NiAs-type platinum monobismuthide [P63/mmc, hexagonal] by DFT-r2SCAN -> volume 23.0 Å³ per atom [experiment: volume 22.13 Å³/atom (diffraction)]
chalcopyrite CuTlSe2, -2.25% (110) biaxial strain by PET-OMAD-S (machine-learned potential) -> energy relative to the unstrained cell 7.096 meV/atom, mean in-plane stress, positive in tension -2.004 GPa
manganese(III) phosphate [Cmcm, orthorhombic], +1% (001) biaxial strain by DFT-PBE -> net moment 0.67 μB per atom
LaSc3N4 [Cmmm, orthorhombic], Imma chemical order, 42% hetero-pairs by HSE06+D3(BJ) -> energy relative to the Cmmm order 0.000 meV/atom
HZO [Cmmm, orthorhombic], external pressure of 12 GPa by DFT-PBEsol -> longest distance from O to its first shell of neighbours 2.067 Å, change in volume -4.858 %
Nb3VSe6 [P6322, hexagonal], ε_[1-100] = +1.5%, uniaxial by DFT-PBEsol -> lattice constant a 6.025 Å, lattice constant c 12.52 Å, density 6.842 g/cm³, mean distance to the nearest neighbour 2.527 Å, shortest distance from Se to its first shell of neighbours 2.500 Å, longest distance from Se to its first shell of neighbours 2.614 Å
Ti3V2Ge3 [P63/mcm, hexagonal], ε_[0001] = +0.8%, uniaxial by SCAN -> computed band gap 0.00 eV
CaSrO4 [I422, tetragonal], at the lattice parameters of BaSrO4 by DFT-HSE06 -> computed smallest direct gap 4.444 eV
Mo3WS8 [Imm2, orthorhombic] by r²SCAN+rVV10 -> hole mass (harmonic mean over directions) 0.706 m_e
Na2VMoO4 [C2/m], +3% biaxial strain in the (010) plane, other dimensions held by DFT-PBEsol (remark: doubtful) -> density of states within about 0.2 eV of the Fermi level 0.392 states/eV per atom, spin polarisation near the Fermi level 1.17 %, largest spin moment on one atom 1.477 μB, energy relative to the unstrained cell 16.18 meV/atom, mean in-plane stress, positive in tension 8.253 GPa
RhCu3Al8 [C2], +2.4% biaxial strain in the (001) plane by DFT (LDA) -> longest distance from Al to its first shell of neighbours 3.286 Å, strain normal to the (001) plane -3.210 %
TaNb2N3 [C2/m, monoclinic] by DFT-PBEsol -> energy of formation -1.18 eV per atom
CoGe2 [P-3m1] by DFT-PBEsol -> energy of formation -0.04 eV per atom
ScAlN2 [R-3m, rhombohedral], +2% (0001) biaxial strain by DFT (LDA) -> strain normal to the (0001) plane -0.734 %
rock-salt hafnium nitride [Fm-3m, cubic] by HSE03 -> computed band gap 0.00 eV [experiment: band gap 0 eV (a metal, no gap)]
Ti3HfCN3 [Amm2] by GFN1-xTB (tight binding) -> bulk modulus 218 GPa
WSSe, ultrathin sheet, biaxial in-plane strain ε = -1.6% by PBE0@PBE (remark: doubtful) -> electron affinity 3.40 eV
PtNi5 [P2/m, monoclinic], ε_[010] = +1.5%, uniaxial by DFT-PBE -> computed band gap 0.00 eV
Mg3CdO4 [Pm-3m, cubic], -1.5% (111) biaxial strain, out-of-plane dimension fixed by DFT-PBEsol -> computed smallest direct gap 3.021 eV
Ga2Al2SbAs3 [P-4m2, tetragonal] by PET-OMAD-S (machine-learned potential) -> energy of formation -0.27 eV per atom
TiNiGe half-Heusler by MACE-MPA-0 (machine-learned potential) -> shear modulus (Hill average) 66.22 GPa, Young's modulus (Hill average) 171.4 GPa, elastic constant C11 211.5 GPa, elastic constant C12 102.6 GPa, elastic constant C44 75.49 GPa
c-boron nitride, -2% (001) biaxial strain by DFT-PBE -> static permittivity 6.8 [experiment: unstrained BN (cubic, F-43m): static permittivity 7.1 (300 K, IR reflectivity)]
Tm3Fe13C2 [P6/mmm] by DFT-PBE -> volume 12.9 Å³ per atom
Ga2Al2N3As [Cm, monoclinic] by PET-MAD-S 1.6 (machine-learned potential) -> volume 13.3 Å³ per atom